Calculated properties

With B3LYP, we obtain for wurtzite ZnO in P6_3mc (+3% (0001) biaxial strain, out-of-plane dimension fixed) a computed band gap of 2.77 eV. Experiment gives unstrained ZnO (P63mc) a band gap of 3.2 eV (300 K).

With DFT (PBE), we obtain for Cs2CO3 in P6_3/mcm (lattice fixed to that of Tl2CO3) a computed band gap of 3.48 eV.

With rSCAN, we obtain for CoZnTe2 in P-3m1 (-0.75% uniaxial strain parallel to [11-20]) a computed band gap of 0.00 eV.

Calculations on ZrSe2 in P4_2/nmc with DFT (PBEsol) yield a computed band gap of 0.37 eV. As measured, ZrSe2 (phase not stated) has a band gap of 1.2 eV (single crystal, 298 K, indirect, E perpendicular to c, optical transmission).

With DFT (PBEsol), we obtain for Nb4AlC3 in P6_3/mmc (under uniaxial strain of +1.5% in the [1-100] direction, other dimensions fixed) a computed band gap of 0.00 eV. Measurements on unstrained Nb4AlC3 (Ti4AlN3 type, P63/mmc) find a band gap of 0 eV (metallic, no gap).

Calculations on TiMoTe4 in P-6m2 (+2.25% [1-100]/[11-20] shear strain) with LDA (VWN) yield a computed band gap of 0.00 eV.

With DFT (PBEsol), we obtain for HfNbTi2O8 in Cm (under biaxial strain of -1.6% in the (100) plane) a computed band gap of 0.00 eV.

Calculations on MgCd2Zn3Se6 in P31m (+2.4% uniaxial strain parallel to [1-100]) with HSE06@PBE yield a computed band gap of 2.11 eV.

Calculations on CrFeSeTe in P3m1 with DFT (LDA) yield a computed band gap of 0.00 eV.

With HSE06@PBE, we obtain for MgSe2O5 in C2/c a computed band gap of 4.69 eV.

With HSEsol, we obtain for ordered Na0.5Li0.5H in P4/mmm (under biaxial strain of -1% in the (001) plane) a computed band gap of 4.59 eV.

Calculations on MgSnO3 in R32 (+2.4% uniaxial strain parallel to [11-20]) with HSE06@PBE yield a computed band gap of 3.81 eV. Measurements on MgSnO3 (phase not stated) find an optical gap of 3.38 eV (film, direct allowed, spray-deposited from 1:1 Mg:Sn solution, annealed at 500 C, Tauc plot).

With HSE06@PBE, we obtain for LiBiHf2O6 in C2/m (+1.6% (001) biaxial strain, out-of-plane dimension fixed) a computed band gap of 4.41 eV.

Calculations on ordered In0.75Ga0.25Te0.5Se0.5 in F222 (under biaxial strain of +1.5% in the (010) plane) with optB88-vdW yield a computed band gap of 0.00 eV.

Calculations on rutile TiO2 in P42/mnm with PBE0 yield a computed band gap of 4.19 eV. In experiments on it, the band gap is 3.0 eV (rutile).

Calculations on Ga6P5As in C222 with WC yield a computed band gap of 1.45 eV.

With DFT (PBEsol), we obtain for Mn2FePd3 in Cmmm a computed band gap of 0.00 eV.

With DFT (PBEsol), we obtain for Pb2HgS2Te in P3m1 a computed band gap of 0.00 eV.

Calculations on ordered Co2Hf0.5Zr0.5Si2 in C2/m (-2.4% (001) biaxial strain, out-of-plane dimension fixed) with DFT (PBE) yield a computed band gap of 0.00 eV.

With DFT (PBE), we obtain for ordered ZnS0.5Te0.5 in P3m1 a computed band gap of 0.38 eV. Measurements on ZnS0.5Te0.5 (alloy) find a band gap of 2.36 eV.

Calculations on RhPtAl2 in C2/m (on the lattice of RhCuAl2) with DFT (r2SCAN) yield a computed band gap of 0.00 eV.

Calculations on ideal β-cristobalite SiO2 (+2% (110) biaxial strain, out-of-plane dimension fixed) with hybrid DFT (HSE06) yield a computed band gap of 6.89 eV. In the lab, unstrained SiO2 (amorphous, fused silica) shows a band gap of 9.0 eV (298 K).

With HSE06+D3(BJ), we obtain for Ga2Al2NP3 in Pm a computed band gap of 1.84 eV.

With r2SCAN+rVV10, we obtain for AlBNAs in P-6m2 a computed band gap of 0.85 eV.

Calculations on HfSiC2 in Cm (+6.75% shear strain between [010] and [100]) with DFT (PBEsol) (remark: doubtful: the k-points may have missed a band edge, or a crossing of bands) yield a computed band gap of 0.66 eV.

Calculations on α-NaFeO2-type KBiS2 with HSE06@PBE yield a computed band gap of 2.14 eV. In the lab, it shows a band gap of 1.55 eV (powder, diffuse reflectance).

With PBEsol+D3(BJ), we obtain for 4H-SiC in P6_3mc a computed band gap of 2.11 eV. As measured, SiC (P63mc) has a band gap of 3.2 eV (4H, scanning tunnelling spectroscopy).

With DFT (PBEsol), we obtain for SnGeSi2O8 in P2/m (+0.75% biaxial strain in the (001) plane) a computed band gap of 2.33 eV.

With rSCAN, we obtain for ordered Ge0.5Si0.5O2 in C2 a computed band gap of 4.77 eV.

With HSE03, we obtain for ScCu3In2O6 in C2/m a computed band gap of 2.18 eV.

Calculations on Cd4Hg2S3Se3 in P3m1 with revTPSS yield a computed band gap of 0.17 eV.

Calculations on ordered In0.875Ga0.125Te0.125Se0.875 in P3m1 (+5.4% [11-20]/[0001] shear strain) with PBE+D3 yield a computed band gap of 0.15 eV.